crystal  space group  system  functional  remark  theoretical E<sub>g</sub> [eV]  experiment
aluminum nitride(10-10) surface  -  slab thickness = 5.4 Å  HSE06@PBE  -  3.8  bulk AlN (hexagonal, P63mc): band gap = 6.28 eV (0 K)
ordered Sb<sub>2</sub>Se<sub>1.5</sub>S<sub>1.5</sub>  -  two-dimensional crystal  hybrid DFT (HSE06)  doubtful: a label or description may not fit the structure that was computed  1.3  -
gold  -  -  r²SCAN+D3(BJ)  -  0.0  band gap = 0 eV (a metal, no gap)
ordered Sn<sub>0.75</sub>Si<sub>0.25</sub>O<sub>2</sub>  C2, No. 5  -  HSE06@PBE  -  3.1  -
tin disulfide(001) surface  Fd-3m, No. 227  slab thickness = 13.2 Å  DFT (PBE)  -  0.8  bulk SnS2 (P-3m1): band gap = 2.17 eV
ordered Sc<sub>0.75</sub>In<sub>0.25</sub>N(11-20) surface  R-3m, No. 166  slab thickness = 6.4 Å  DFT (PBE)  -  1.0  -
Li<sub>5</sub>Mg(11-20) surface  P-6m2, No. 187  slab thickness = 6.1 Å  DFT (PBEsol)  -  0.0  -
AlCu2InO4  P-3m1  -  hybrid DFT (HSE06)  -  2.0  -
2H-gallium antimonide(10-10) surface  -  slab thickness = 11.4 Å  DFT (PBE)  -  0.4  GaSb (P63mc): band gap = 0.84 eV (nanostructure, monochromated valence EELS onset)
WMo<sub>2</sub>N<sub>3</sub>(11-20) surface  P-6m2, No. 187  slab thickness = 8.5 Å  DFT (PBE)  -  0.0  -
TiO2  P6222  (10-11) surface, 3.9 Å film  PBEsol+U  -  2.9  TiO2 (TiO2(B)): band gap = 3.0 eV (n-type)
FeMn(101) surface  P4/mmm, No. 123  slab thickness = 4.0 Å  DFT-LDA  doubtful  0.0  -